Simulation summary

crystal & symmetry & case & functional & remark & average volume per atom [Å³ per atom] & experiment \\
\hline
rhombohedral SnPbMg₂Li₄ & R3̄m, #166 & +1.5% axial strain in the [0001] direction & DFT (PBE) & - & 19.5 & - \\
simple hexagonal Sn & - & - & PET-MAD-S 1.6 (machine-learned potential) & - & 27.4 & Sn (I41/amd): volume 27.05 Å³/atom (diffraction) \\
NaHF2 & R-3m & -3.6% uniaxial strain along [0001] & DFT (PBEsol) & - & 12.1 & unstrained NaHF2 (R-3m): volume 11.98 Å³/atom (diffraction) \\
monoclinic Nb₄S₃Te₅ & Pm, #6 & - & vdW-DF-cx & - & 24.6 & - \\
orthorhombic TaYLa₂O₇ & Cmmm, #65 & - & MACE-MPA-0 (machine-learned potential) & - & 15.0 & - \\
tetragonal InGa₂AsSb₂ & I4̄m2, #119 & - & DFT (PBEsol) & - & 22.8 & - \\
Sr2OI2 & Cmmm & - & SevenNet-0+D3(BJ) (machine-learned potential) & - & 30.1 & Sr2OI2 (Ibam): volume 31.09 Å³/atom (173 K, diffraction) \\
Si2N2O & Cmc21 & +2% uniaxial strain along [100] & PET-OMat-S (machine-learned potential) & - & 12.3 & unstrained Si2N2O (Cmc21): volume 11.81 Å³/atom (diffraction) \\
InGaScAlO6 & R3 & - & DFT (PBEsol) & - & 10.6 & - \\
rhombohedral AgYOSe & R3m, #160 & at 16 GPa & PET-OMAD-S (machine-learned potential) & - & 15.5 & - \\
monoclinic ZrHf₅N₆ & C2/m, #12 & biaxial ε_∥ = -1%, (001) plane & DFT (PBEsol) & - & 11.3 & - \\
orthorhombic NiPtCo₂ & Pmmm, #47 & - & DFT (PBE) & - & 12.3 & - \\
monoclinic Zr₂GeSiO₈ & C2/m, #12 & - & r2SCAN meta-GGA & - & 10.7 & - \\
Zr3Si3N8 & R3 & - & PET-MAD-S 1.6 (machine-learned potential) & - & 11.7 & - \\
hexagonal AuCl & P6₃/mmc, #194 & - & SCAN & doubtful: it relaxed to a cell whose proportions differ from the given one's by over 8% & 26.3 & - \\
tetragonal Ni₃Co₃Sb₂ & P4mm, #99 & +0.5% axial strain in the [100] direction & SevenNet-l3i5 (machine-learned potential) & - & 12.8 & - \\
tetragonal SeMoO₆ & P4/mmm, #123 & - & DFT (PBE) & - & 13.3 & - \\
rhombohedral ZnMgSe₂ & R3m, #160 & +3% axial strain in the [0001] direction & DFT (PBEsol) & - & 24.6 & - \\
trigonal ZnCdMgO₃ & P3m1, #156 & biaxial ε_∥ = -1%, (112̄0) plane & SevenNet-0 (machine-learned potential) & - & 11.0 & - \\
KScSn2O6 & Pmm2 & - & DFT (PBEsol) & - & 13.5 & - \\
monoclinic Ti₃ZrN₄ & C2/m, #12 & +1.5% axial strain in the [001] direction & WC & - & 10.1 & - \\
orthorhombic ZrGe₂O₆ & C222, #21 & - & r2SCAN meta-GGA & - & 19.6 & - \\
orthorhombic Sn₂SrBa₃O₈ & Amm2, #38 & - & MACE-MPA-0 (machine-learned potential) & - & 16.6 & - \\
cubic Mn & Im3̄m, #229 & - & PET-OMat-S (machine-learned potential) & not the ground state & 11.3 & Mn (I-43m): volume 12.21 Å³/atom (298 K, diffraction) \\
rhombohedral VNbC₂ & R3̄m, #166 & - & MACE-MPA-0 (machine-learned potential) & - & 10.3 & - \\
trigonal ZrSiC₂ & P3m1, #156 & - & PET-OMat-S+D3(BJ) (machine-learned potential) & - & 13.2 & - \\
rhombohedral Cd₂SSe & R3̄m, #166 & - & PET-MAD-S 1.6 (machine-learned potential) & - & 21.5 & - \\
orthorhombic NbVTaCN₂ & Amm2, #38 & biaxial ε_∥ = +1.5%, (010) plane & DFT (PBEsol) & - & 10.9 & - \\
cubic antiperovskite Na₃OCl & - & biaxial ε_∥ = +2%, (111) plane & PBEsol+D3(BJ) & - & 17.6 & unstrained Na3OCl (Pm-3m): volume 18.18 Å³/atom (diffraction) \\
tetragonal Al₂LuYO₆ & I4̄2m, #121 & - & SevenNet-l3i5 (machine-learned potential) & - & 10.1 & - \\
monoclinic NiPtGeSi & Pm, #6 & biaxial ε_∥ = +1.5%, (001) plane & PET-OMat-S (machine-learned potential) & - & 14.7 & - \\
AlB2-type HfB2 & P6/mmm & +2.4% biaxial strain in the (0001) plane & PW91 & - & 10.3 & unstrained HfB2 (P6/mmm): volume 9.90 Å³/atom (diffraction) \\